We ran vdW-DF2 on a (100)-oriented surface of tetragonal TaMoN (P4/nmm, #129) (6.1 Å thin film) and found that its E_surf is 2.79 J/m².
When orthorhombic K2Na2Pb2P3N (Fmm2, #42) is calculated with PBEsol (remark: doubtful: it includes the strain energy of another functional's geometry), the E_f is 0.11 eV atom⁻¹.
We ran PBE on a (11-20)-oriented surface of trigonal Ga2NP (P3m1, #156) (5.3 Å thin film) and found that its theoretical VBM–CBM gap is 0.97 eV.
When CuZnS2 (P3m1) is calculated with r²SCAN, the electronic density of states near the Fermi level (within about 0.2 eV) is 0.499 states/eV per atom.
We ran PBEsol on a (010)-oriented surface of orthorhombic PtPdSi2 (Pmc21, #26) (12.1 Å thin film) and found that its vacuum work function is 4.85 eV.
When orthorhombic IrNiSi2 (Pmm2, #25) is calculated with MACE-MPA-0 (machine-learned potential), the E_f is -0.50 eV atom⁻¹.
When Nb substituting for Mo in WMoS4 (P-6m2) (1 in 4) is calculated with rev-vdW-DF2, the lattice constant a is 3.196 angstrom, the lattice parameter c is 12.19 angstrom, the ⟨dNN⟩ (dopant site, 6-fold coordination) is 2.440 angstrom and the per-atom volume change ΔV/V0 is 0.251 %.
When rhombohedral Ta2MoN3 (R32, #155) is calculated with PBEsol, the polycrystalline P-wave velocity is 7.023 km/s, the vt (polycrystal) is 4.036 km/s and the Debye temperature from elastic wave velocities is 611.2 K.
Experimentally, VCo2Al (Fm-3m) has a saturation moment per atom of 0.412 μB (L2_1/B2, partial B2 disorder). We ran r²SCAN on cubic VCo2Al (Fm-3m, #225) and found that its net magnetization is 0.50 μB per atom.
We ran PBEsol on a neutral S vacancy in a sheet of InS (36-atom cell) and found that its vertical distance between the top and bottom atoms is 5.357 angstrom, its average outward displacement of the defect's nearest neighbors is -0.250 angstrom and its maximum displacement of a host atom from its unrelaxed position is 0.289 angstrom.
We ran MACE-MPA-0 (machine-learned potential) on monoclinic Mo6CoNiB6 (C2/m, #12) and found that its E_f is -0.51 eV atom⁻¹.
When substitutional O on the N site (site 3 of 4) in hexagonal TaW2N3 (P-6m2, #187) (16.7% O-doped) is calculated with PBEsol, the electronic density of states near the Fermi level (within about 0.4 eV) is 0.363 states/eV per atom.
We ran PET-OMAD-S (machine-learned potential) on a 2D slab of trigonal Sc2Ge2S5 (P-3m1, #164) (1L nanosheet) (remark: doubtful: it includes the strain energy of another functional's geometry) and found that its E_f is -1.16 eV atom⁻¹.
In experiments on unstrained HfS2 (P-3m1), the band gap is 1.7 eV. We ran PBE on 1T-hafnium disulfide (P-3m1, #164) (with -1% equibiaxial strain applied parallel to (0001)) and found that its theoretical max. energy gap near EF is 0.933 eV and its theoretical energy separation between the highest filled and lowest empty states is 0.933 eV.
We ran WC on orthorhombic Zr3CN2 (Immm, #71) and found that its electronic density of states near the Fermi level (within about 0.4 eV) is 0.285 states/eV per atom.
When monoclinic In2Sc2Cd2O7N (Cm, #8) (dopants on nearby sites) is calculated with PBEsol, the minimum N–N separation is 1.503 angstrom.
In experiments on CdO (Fm-3m), the optical gap is 2.5 eV. We ran r2SCAN+rVV10 on B1 cadmium oxide (remark: doubtful: the gap is so narrow that the bands may be crossed or inverted) and found that its theoretical VBM–CBM gap is 0.09 eV.
We ran r²SCAN on a (11-20)-oriented surface of rhombohedral In2Ga3PAs4 (R3m, #160) (4.1 Å thin film) and found that its electron affinity is 3.55 eV.
When a neutral Ti-on-Pt antisite in orthorhombic TiPtSi (Pnma, #62) (24-atom supercell, referenced to the pure elements) is calculated with PW91 (remark: doubtful: it includes the strain energy of another functional's geometry), the defect formation energy is 1.32 eV.
When a neutral O self-interstitial in orthorhombic Hf3ZrO8 (Pmm2, #25) (24-atom supercell, referenced to the pure elements) is calculated with MACE-MPA-0 (machine-learned potential), the defect formation energy is 2.10 eV.
When a neutral vacancy on the La sublattice (site 3 of 3) in monoclinic La3LuO6 (Cm, #8) (30-atom host supercell) is calculated with HSE06, the theoretical max. energy gap near EF is 4.065 eV, the theoretical energy separation between the highest filled and lowest empty states is 0.894 eV, the cell spin magnetic moment is 3 μB and the maximum local spin moment is 0.482 μB.
We ran PBE on a 2D slab of W4SeS7 (remark: doubtful) and found that its electron affinity is 3.64 eV.
When Ga substituting for As (next to 3 Cr and 6 Ni) in CrNiAs (P-62m) (1 in 9) is calculated with r²SCAN (remark: doubtful: it includes the strain energy of another functional's geometry), the substitutional energy is 0.40 eV.
When Cu6Zn (R-3m) is calculated with PET-MAD-S 1.6 (machine-learned potential), the Hill-averaged shear modulus GH is 49.93 GPa, the VRH Young's modulus is 132.6 GPa, the second-order elastic constant C11 is 212.2 GPa, the second-order elastic constant C12 is 87.16 GPa, the second-order elastic constant C13 is 80.13 GPa and the second-order elastic constant C33 is 232.2 GPa.
When monoclinic Ti7CrCN3 (C2, #5) is calculated with SCAN (remark: doubtful: it includes the strain energy of another functional's geometry), the energy relative to the composition-weighted average of Ti8CN3 and Cr8CN3 in their C222 forms is 7.082 meV per atom.
When a (110) film of CoAl (about 8 Å thick, with Fe for the outermost Al) is calculated with PBEsol, the avg. NN distance rNN is 2.401 angstrom, the vertical distance between the top and bottom atoms is 5.942 angstrom and the separation between a replacement atom and the closest atom in the rest of the thin film is 2.389 angstrom.
When substitutional B on the C site (site 2 of 2) in trigonal Si2CGe (P3m1, #156) (12.5% B-doped) is calculated with r²SCAN (remark: doubtful), the electronic density of states near the Fermi level (within about 0.4 eV) is 0.095 states/eV per atom.
We ran rev-vdW-DF2 on a 2D slab of orthorhombic Ge2SSe (Pmc21, #26) (3-layer stack) and found that its avg. NN distance rNN is 2.485 angstrom, its vertical distance between the top and bottom atoms is 13.40 angstrom and its average interlayer spacing is 5.386 angstrom.
We ran PBE+D3(BJ) on a (110)-oriented surface of orthorhombic CuSe2 (copper diselenide) (Pnnm, #58) (7.9 Å thin film) and found that its vacuum work function is 5.08 eV.
Measurements on SiO2 (phase not stated) find a mean surface energy of 0.287 J/m² (surface free energy in vacuo). We ran LDA on a (110)-oriented surface of orthorhombic tridymite (silica) (C2221, #20) (4.4 Å thin film) (remark: doubtful: it includes the strain energy of another functional's geometry) and found that its E_surf is 0.66 J/m².
When a sheet of HfNBr is calculated with PBEsol, the lattice constant a is 3.534 angstrom, the b-axis length is 4.092 angstrom and the vertical distance between the top and bottom atoms is 5.832 angstrom.
Measurements on C (Fmmm) find a highest zone-centre phonon of 1584 cm⁻¹ (nanostructure, Raman). When orthorhombic C (carbon) (Fmmm, #69) is calculated with rev-vdW-DF2 (remark: without LO-TO splitting), the highest-frequency Γ mode without LO–TO splitting is 1562 cm^-1.